Simulation summary

Q: What does r²SCAN give for orthorhombic Sc2HfP2 (scandium hafnium phosphide) (space group Immm)?
A: The density of electronic states g(E) within roughly 0.2 eV on either side of the Fermi level is 0.582 states/eV per atom.

Task: estimate the r²SCAN result for monoclinic CdHg2TeSSe (space group P21).
Answer: V/N 29.9 A^3/atom

Q: What does r²SCAN give for tetragonal In2HfZn3 intermetallic (space group P4/mmm)?
A: The lowest q = 0 optical phonon frequency ν_opt (minus sign if imaginary) is 48.51 cm⁻¹.

Task: estimate the r²SCAN result for hexagonal Ti2ZnN (titanium zinc nitride) (space group P63/mmc).
Answer: V/N 13.0 A^3/atom

Task: estimate the PBEsol result for Al4PAsSb2 (space group I-4) (remark: doubtful).
Answer: total (electronic + ionic) dielectric constant 12.5

Q: What does PBEsol give for orthorhombic NbVAu8 intermetallic (space group Cmmm)?
A: The formation enthalpy is -0.06 eV/atom.

Task: estimate the PET-MAD-S 1.6 (machine-learned potential) result for rhombohedral Au2CuIn2Sn intermetallic (space group R3m).
Answer: V/N 21.9 A^3/atom

Q: What does r²SCAN give for orthorhombic AlBNP (space group Pmm2) (+1.2% uniaxial deformation along [001])?
A: The lattice parameter a is 2.765 Å, the length of lattice vector b is 3.342 Å, the c lattice constant is 4.854 Å, the mass density is 3.064 g cm⁻³, the avg. NN distance rNN is 1.793 Å and the distance from aluminum to the closest atom in its first coordination shell is 1.913 Å.

Task: estimate the r2SCAN+D3(BJ)-ATM result for rhombohedral Ca2MgAl3 intermetallic (space group R-3m).
Answer: computed energy gap 0.00 eV

Task: estimate the HSE06+D3(BJ) result for ZrS3 (space group P21/m) (+3% uniaxial strain along [010]) (remark: without LO-TO splitting).
Answer: top zone-centre optical mode 556 cm⁻¹
Experiment gives unstrained ZrS3 (monoclinic ZrS3 type, P21/m) a highest zone-centre phonon of 527 cm⁻¹ (Raman spectroscopy).

Q: What does r²SCAN give for rhombohedral RbNbCl6 (rubidium niobium chloride) (space group R-3) (pressure: 8 GPa)?
A: The V/N is 21.8 A^3/atom.

Task: estimate the r2SCAN-L result for trigonal Mg2Cd4S3Se3 (space group P3m1).
Answer: computed energy gap 1.36 eV

Q: What does MS0 give for trigonal InGaAl4P6 (indium gallium aluminum phosphide) (space group P3m1) (under biaxial strain of -2% in the (0001) plane)?
A: The elastic strain energy is 10.19 meV/atom and the direction-averaged in-plane stress σip (positive for tension) is -4.076 GPa.

Task: estimate the PBEsol result for tetragonal AgAlSiSe4 (space group I-4).
Answer: bulk modulus B0 36 GPa

Q: What does HSE06 give for orthorhombic HfMoGe (hafnium molybdenum germanide) (space group Pnma) (under biaxial strain of -0.5% in the (010) plane)?
A: The density of electronic states g(E) within roughly 0.4 eV on either side of the Fermi level is 0.321 states/eV per atom, the elastic strain energy is 0.679 meV/atom and the direction-averaged in-plane stress σip (positive for tension) is -1.356 GPa.

Task: estimate the r2SCAN+D4 result for monoclinic La3PSe2 (space group C2/m).
Answer: V/N 28.0 A^3/atom

Task: estimate the HSE06 result for hexagonal WVSi2 (tungsten vanadium silicide) (space group P-6m2).
Answer: computed energy gap 0.00 eV

Task: estimate the optB88-vdW result for tetragonal Ta4AlW5 intermetallic (space group P4/mmm) (under biaxial strain of +1% in the (001) plane).
Answer: density of electronic states g(E) within roughly 0.2 eV on either side of the Fermi level 0.701 states/eV per atom

Q: What does LDA give for Na2GeCl4 (space group Cmmm)?
A: The formation enthalpy is -1.54 eV/atom.

Task: estimate the r²SCAN result for tetragonal BNbO4 (space group I41/amd).
Answer: formation enthalpy -2.85 eV/atom

Task: estimate the WC result for hexagonal Ta4GaZnC2 (tantalum gallium zinc carbide) (space group P-6m2).
Answer: density of electronic states g(E) within roughly 0.2 eV on either side of the Fermi level 0.357 states/eV per atom

Q: What does r²SCAN give for trigonal SrRuNiO6 (strontium ruthenium nickel oxide) (space group P312)?
A: The V/N is 12.9 A^3/atom.

Task: estimate the PBEsol result for Os2O5 (space group C2/m) (remark: without LO-TO splitting).
Answer: top zone-centre optical mode 867 cm⁻¹

Task: estimate the PBEsol result for CdZn3O4 (space group P-4m2).
Answer: formation enthalpy -1.35 eV/atom

Q: What does r2SCAN-L give for tetragonal CdZr2Au3 intermetallic (space group P4/mmm)?
A: The computed energy gap is 0.00 eV.

Task: estimate the HSE06+BSE result for Mg2SeTe (space group I-42d) (-2.4% biaxial strain in the (001) plane).
Answer: n(589 nm) with excitonic effects 2.565

Task: estimate the PBEsol result for rhombohedral MgZnSeTe (space group R3m) (under biaxial strain of +0.8% in the (0001) plane).
Answer: computed energy gap 1.53 eV

Task: estimate the GW (G0W0@r2SCAN) result for ScAl2CNO (space group R-3m).
Answer: computed Eg^dir 2.622 eV

Q: What does rVV10 give for monoclinic GaAlS2Se (space group Cm) (under biaxial strain of +1% in the (100) plane)?
A: The elastic strain energy is 1.280 meV/atom and the direction-averaged in-plane stress σip (positive for tension) is 0.863 GPa.

Q: What does PBEsol give for Sr2Ir2AlSi (space group P4mm)?
A: The density of electronic states g(E) within roughly 0.4 eV on either side of the Fermi level is 0.482 states/eV per atom and the Γ-point frequency of the computational cell's topmost phonon branch is 378.0 cm⁻¹.

Q: What does r2SCAN+SOC give for cubic V3W5 intermetallic (space group Im-3m)?
A: The density of electronic states g(E) within roughly 0.2 eV on either side of the Fermi level is 0.539 states/eV per atom.

Task: estimate the rigid-ion Morse (force field) result for orthorhombic MgSi2O5 (space group Cmcm) (remark: doubtful: it relaxed to a cell whose proportions differ from the given one's by over 8%).
Answer: lowest q = 0 optical phonon frequency ν_opt (minus sign if imaginary) -43.68 cm⁻¹